{"compound": "Pb₂Sn₂HgS₅", "space_group": "#8", "system": "(010) in-plane biaxial strain of -0.75%", "method": "DFT-PBEsol", "V/N [Å³ per atom]": 24}
{"compound": "SnPbHgO₂Cl₂", "space_group": "#8", "method": "DFT-PBEsol", "V/N [Å³ per atom]": 21}
{"compound": "PtSi2", "space_group": "Pnnm", "method": "MACE-MPA-0 (machine-learned potential)", "V/N [Å³ per atom]": 16}
{"compound": "K₃InBr₄", "space_group": "#139", "method": "r2SCAN+SOC", "V/N [Å³ per atom]": 36}
{"compound": "NbTi3C4", "space_group": "Pmmm", "method": "DFT-PBEsol", "V/N [Å³ per atom]": 10}
{"compound": "V₄CrMn", "space_group": "#123", "method": "PET-OMat-S (machine-learned potential)", "V/N [Å³ per atom]": 13}
{"compound": "AgInSe₂", "space_group": "#12", "method": "PET-OMat-S (machine-learned potential)", "V/N [Å³ per atom]": 29, "observed": "AgInSe2 (I-42d): volume = 27.27 Å³/atom (diffraction)"}
{"compound": "CaS₂", "space_group": "#71", "method": "MACE-MPA-0 (machine-learned potential)", "V/N [Å³ per atom]": 24}
{"compound": "KBaHgBi", "space_group": "#216", "method": "PET-MAD-S 1.6 (machine-learned potential)", "V/N [Å³ per atom]": 38}
{"compound": "KSrBiI₆", "space_group": "#149", "method": "DFT-r2SCAN", "V/N [Å³ per atom]": 49}
{"compound": "Ba₃CdSn₂O₈", "space_group": "#6", "method": "DFT-r2SCAN", "V/N [Å³ per atom]": 16}
{"compound": "MgHf3N", "space_group": "Pm-3m", "method": "r2SCAN+SOC", "V/N [Å³ per atom]": 18}
{"compound": "GaAlN₂", "space_group": "#115", "system": "pressure: 10 GPa", "method": "DFT-r2SCAN", "V/N [Å³ per atom]": 10}
{"compound": "Cs₂PbF₂Cl₂", "space_group": "#139", "method": "DFT-PBEsol", "V/N [Å³ per atom]": 29}
{"compound": "CSi₅", "space_group": "#156", "method": "PET-OMAD-S (machine-learned potential)", "V/N [Å³ per atom]": 17}
{"compound": "TaCu₂Zn₃", "space_group": "#123", "method": "vdW-DF2", "V/N [Å³ per atom]": 15}
{"compound": "AgHg₂InTe₄", "space_group": "#121", "method": "PET-MAD-S 1.6 (machine-learned potential)", "V/N [Å³ per atom]": 35}
{"compound": "TaTi₂Mo₅", "space_group": "#139", "method": "PET-OMat-S (machine-learned potential)", "V/N [Å³ per atom]": 16}
{"compound": "TaNb₂Au₆", "space_group": "#166", "system": "pressure: 2 GPa", "method": "PET-MAD-S 1.6 (machine-learned potential)", "V/N [Å³ per atom]": 17}
{"compound": "Ga3Al2N2As3", "space_group": "R3m", "method": "DFT-HSE06", "V/N [Å³ per atom]": 18}
{"compound": "Mg2Zn3HgO6", "space_group": "C2", "method": "PBEsol+D3(BJ)", "V/N [Å³ per atom]": 10}
{"compound": "Ag₂HgGeSSe₃", "space_group": "#8", "system": "(001) in-plane biaxial strain of +1%", "method": "DFT-PBEsol", "V/N [Å³ per atom]": 25}
{"compound": "Cs2SiAs2", "space_group": "Ibam", "method": "DFT-r2SCAN", "V/N [Å³ per atom]": 36, "observed": "volume = 35.06 Å³/atom (diffraction)"}
{"compound": "InAl₇N₅AsP₂", "space_group": "#6", "system": "-2% [010] uniaxial strain", "method": "r2SCAN+D3(BJ)+SOC", "V/N [Å³ per atom]": 14}
{"compound": "SrCu₂O₂", "space_group": "#141", "system": "+1% [001] uniaxial strain", "method": "DFT-r2SCAN", "V/N [Å³ per atom]": 15}
{"compound": "cubic perovskite CsMgCl₃", "space_group": "#221", "system": "pressure: 2 GPa", "method": "DFT-PBEsol", "V/N [Å³ per atom]": 24}
{"compound": "CaMgRh₂N₂", "space_group": "#123", "method": "HSE12s", "V/N [Å³ per atom]": 14}
{"compound": "Li₃CeBi₂", "space_group": "#164", "method": "DFT-PBEsol", "V/N [Å³ per atom]": 23, "observed": "volume = 23.63 Å³/atom (200 K, diffraction)"}
{"compound": "Sc₃FeO", "space_group": "#221", "method": "DFT-PBEsol", "V/N [Å³ per atom]": 16}
{"compound": "CdBe₄S₂Se₃", "space_group": "#44", "system": "+1.5% [010] uniaxial strain", "method": "SCAN+rVV10", "V/N [Å³ per atom]": 18}
{"compound": "Ca₂CdZn₂Te₅", "space_group": "#119", "method": "AM05+U", "V/N [Å³ per atom]": 35}
{"compound": "PtPd₂Zn", "space_group": "#47", "method": "HISS", "remark": "doubtful: it relaxed to a cell whose proportions differ from the given one's by over 8%", "V/N [Å³ per atom]": 15}